formula & space group & functional & result & measured \\
\hline
Ga$_4$SnSe$_7$ & #7 & BLYP & lattice parameter along the a axis 7.950 Å; lattice constant b 7.030 Å; unit-cell edge length c 13.717 Å; angle β between lattice vectors a and c 105.74 ° & a = 7.577, b = 6.666, c = 13.023 Å (293 K, X-ray diffraction, on the paper's own axes) \\
NdPt$_2$ & #227 & vdW-DF2 & lattice parameter along the a axis 8.052 Å & a = 7.694 Å (C15 Cu2Mg type) \\
CsAg$_5$Te$_3$ & #136 & HSE06 & computed direct band gap 0.73 eV & - \\
FeV$_2$O$_4$ & #227 & PBE0 & net magnetic moment μ 1.14 μB per atom & saturation moment per atom = 0.279 μB (spinel) \\
Mo3Sb7 & Im-3m & rVV10 & spin magnetic moment of Mo 0.00 μ_B & - \\
rock-salt EuTe & - & revPBE+D3 & enthalpy of formation -1.72 eV/atom & formation enthalpy = -389.9 kJ/mol (rock-salt, 298 K) \\
Na$_3$WO$_4$Cl & #129 & r²SCAN+rVV10, corrected for spin-orbit coupling & enthalpy of formation -2.29 eV/atom & - \\
NiNb$_2$O$_6$ & #60 & r²SCAN+D3 & volume per atom 11.0 A^3/atom & volume = 11.16 Å³/atom (diffraction) \\